1. GaAlO<sub>3</sub> (R32, #155): B3LYP calculated maximum gap around the Fermi energy 6.346 eV, calculated HOMO-LUMO energy gap ΔE<sub>HL</sub> 6.346 eV; vs measured: GaAlO3 (alloy, R-3c): band gap = 6.45 eV (film, XPS energy-loss onset)
2. WMoS2Se2 (Cm): r2SCAN+D3(BJ) calculated maximum gap around the Fermi energy 0.988 eV, calculated HOMO-LUMO energy gap ΔE<sub>HL</sub> 0.988 eV; vs measured: WMoS2Se2 (alloy, P63/mmc): optical gap = 1.74 eV (nanostructure, UV-Vis absorbance)
3. CdHg<sub>2</sub>ZnTe<sub>4</sub> (I-4, #82), neutral zinc-on-mercury antisite defect (site 2 of 2), 32-atom supercell: PBE0+D3(BJ) calculated maximum gap around the Fermi energy 1.601 eV, calculated HOMO-LUMO energy gap ΔE<sub>HL</sub> 1.601 eV
4. In<sub>3</sub>Al<sub>2</sub>P<sub>3</sub>As<sub>2</sub> (Cm, #8), neutral phosphorus-on-indium antisite defect (site 2 of 3), 30-atom supercell: HSE06@PBE calculated maximum gap around the Fermi energy 0.810 eV, calculated HOMO-LUMO energy gap ΔE<sub>HL</sub> 0.810 eV
5. Ga<sub>3</sub>Al<sub>2</sub>P<sub>4</sub>As (Imm2, #44): HSE06 calculated maximum gap around the Fermi energy 2.086 eV, calculated HOMO-LUMO energy gap ΔE<sub>HL</sub> 2.086 eV
6. GaAl5P6 (Pm): HSE06@PBE calculated maximum gap around the Fermi energy 2.280 eV, calculated HOMO-LUMO energy gap ΔE<sub>HL</sub> 2.280 eV
7. GaAl<sub>2</sub>As<sub>3</sub> (P3m1, #156), neutral arsenic-on-aluminum antisite defect (site 2 of 2), 24-atom supercell: HSEsol (remark: doubtful) calculated maximum gap around the Fermi energy 0.207 eV
8. Sr<sub>2</sub>CaF<sub>6</sub> (P-3m1, #164), neutral copper at an interstitial site, 36-atom supercell: HSE06 calculated maximum gap around the Fermi energy 3.102 eV, calculated HOMO-LUMO energy gap ΔE<sub>HL</sub> 1.563 eV, total spin moment m<sub>s</sub> of the cell 1 μB, largest atomic spin magnetic moment 0.382 μB
9. GeSi9 (Cm): mBJ (remark: doubtful: the k-points may have missed a band edge, or a crossing of bands) calculated maximum gap around the Fermi energy 1.357 eV, calculated HOMO-LUMO energy gap ΔE<sub>HL</sub> 1.357 eV
10. SnSi<sub>4</sub>C<sub>5</sub> (R3m, #160): HSE06 calculated maximum gap around the Fermi energy 1.560 eV, calculated HOMO-LUMO energy gap ΔE<sub>HL</sub> 1.560 eV
11. Cs<sub>4</sub>Cl<sub>3</sub>Br (Pmmm, #47): PBE0@PBE calculated maximum gap around the Fermi energy 6.786 eV, calculated HOMO-LUMO energy gap ΔE<sub>HL</sub> 6.786 eV
12. GeSiN<sub>2</sub>O (Cm, #8), neutral oxygen vacancy (next to 2 Si), 30-atom supercell: PBE calculated maximum gap around the Fermi energy 3.606 eV, calculated HOMO-LUMO energy gap ΔE<sub>HL</sub> 3.606 eV
13. Cd<sub>5</sub>S<sub>4</sub>Se (R3m, #160), neutral oxygen at an interstitial site, 30-atom supercell: PBE0 calculated maximum gap around the Fermi energy 2.285 eV, calculated HOMO-LUMO energy gap ΔE<sub>HL</sub> 2.285 eV
14. CsO (Immm), S substituting for O, 1 in 16: PW91 calculated maximum gap around the Fermi energy 1.815 eV, calculated HOMO-LUMO energy gap ΔE<sub>HL</sub> 1.815 eV
15. HfZrSi2O8 (I-4m2), neutral Si vacancy (site 2 of 2), 36-atom cell: PBE calculated maximum gap around the Fermi energy 3.701 eV, calculated HOMO-LUMO energy gap ΔE<sub>HL</sub> 0.000 eV
16. Cd<sub>5</sub>ZnS<sub>3</sub>Se<sub>3</sub> (P3m1, #156): PBE+D3(BJ) calculated maximum gap around the Fermi energy 0.613 eV, calculated HOMO-LUMO energy gap ΔE<sub>HL</sub> 0.613 eV
17. CdZn<sub>2</sub>In<sub>2</sub>O<sub>6</sub> (R3m, #160), neutral indium-on-cadmium antisite defect, 44-atom supercell: LDA calculated maximum gap around the Fermi energy 0.425 eV, calculated HOMO-LUMO energy gap ΔE<sub>HL</sub> 0.000 eV
18. Pb<sub>2</sub>TeS (R-3m, #166), selenium substituting for sulfur, 14.3% Se doping, in-plane biaxial strain of -1.5%, (0001) orientation (pseudocubic {111}): HSE06@PBE calculated maximum gap around the Fermi energy 0.836 eV, calculated HOMO-LUMO energy gap ΔE<sub>HL</sub> 0.836 eV
19. Al<sub>2</sub>CS (P3m1, #156), tin substituting for aluminum (4-fold site), substitution level 1/18: PBE+D3 calculated maximum gap around the Fermi energy 1.026 eV, calculated HOMO-LUMO energy gap ΔE<sub>HL</sub> 0.000 eV
20. NaLi<sub>3</sub>H<sub>4</sub> (Pm-3m, #221), neutral sodium vacancy, 32-atom supercell: PBE+D3(BJ) calculated maximum gap around the Fermi energy 3.804 eV, calculated HOMO-LUMO energy gap ΔE<sub>HL</sub> 0.000 eV
21. titania-II, vanadium substituting for titanium, substitution level 1/8: HSEsol (remark: doubtful) calculated maximum gap around the Fermi energy 2.854 eV; vs measured: TiO2 (Pbcn): band gap = 3.18 eV (powder, nanostructure, valence-loss EELS and UV-VIS diffuse reflectance)
22. TiSiC<sub>2</sub> (R3m, #160), ε<sub>biaxial</sub> = -1%, strain plane (0001) in the ordered-cell basis: HSE06 calculated maximum gap around the Fermi energy 2.154 eV, calculated HOMO-LUMO energy gap ΔE<sub>HL</sub> 2.154 eV
23. WMo3S4Se4 (Cm): r2SCAN+D3(BJ) calculated maximum gap around the Fermi energy 0.896 eV, calculated HOMO-LUMO energy gap ΔE<sub>HL</sub> 0.896 eV
24. Mg2ZnO3 (C2/c), Cu substituting for Zn, 1 in 6: PBE+U+D3 (remark: doubtful) calculated maximum gap around the Fermi energy 1.589 eV
25. Ge<sub>7</sub>Si (Amm2, #38), antimony substituting for silicon, substitution level 1/4: mBJ calculated maximum gap around the Fermi energy 0.600 eV, calculated HOMO-LUMO energy gap ΔE<sub>HL</sub> 0.000 eV
26. Ge2SiN4 (I-42d), C substituting for N, 1 in 16: PBE calculated maximum gap around the Fermi energy 0.971 eV, calculated HOMO-LUMO energy gap ΔE<sub>HL</sub> 0.912 eV
27. ScGaAl<sub>2</sub>O<sub>6</sub> (R3, #146), germanium substituting for aluminum (site 2 of 2), substitution level 1/8: PBEsol calculated maximum gap around the Fermi energy 3.084 eV, calculated HOMO-LUMO energy gap ΔE<sub>HL</sub> 0.000 eV
28. SrPbTi2O6 (Pmm2): LDA calculated maximum gap around the Fermi energy 2.171 eV, calculated HOMO-LUMO energy gap ΔE<sub>HL</sub> 2.171 eV; vs measured: Pb0.5Sr0.5TiO3 (alloy): optical gap = 3.55 eV (film)
29. CdZn<sub>4</sub>O<sub>5</sub> (Cm, #8): HSE06@PBE calculated maximum gap around the Fermi energy 1.679 eV, calculated HOMO-LUMO energy gap ΔE<sub>HL</sub> 1.679 eV
30. ordered YIn$_{0.5}$Ga$_{0.5}$AlN$_3$ (P1, no. 1): HSE03 calculated maximum gap around the Fermi energy 3.234 eV, calculated HOMO-LUMO energy gap ΔE<sub>HL</sub> 3.234 eV
31. rock-salt CaS (Fm-3m): revPBE calculated maximum gap around the Fermi energy 2.379 eV, calculated HOMO-LUMO energy gap ΔE<sub>HL</sub> 2.379 eV; vs measured: band gap = 4.52 eV (cubic, single crystal, indirect, optical absorption)
32. Ge<sub>2</sub>Sc<sub>2</sub>Te<sub>5</sub> (P-3m1, #164), neutral germanium-on-tellurium antisite defect (next to 3 Sc), 36-atom supercell: HSE06 (remark: doubtful) calculated maximum gap around the Fermi energy 0.480 eV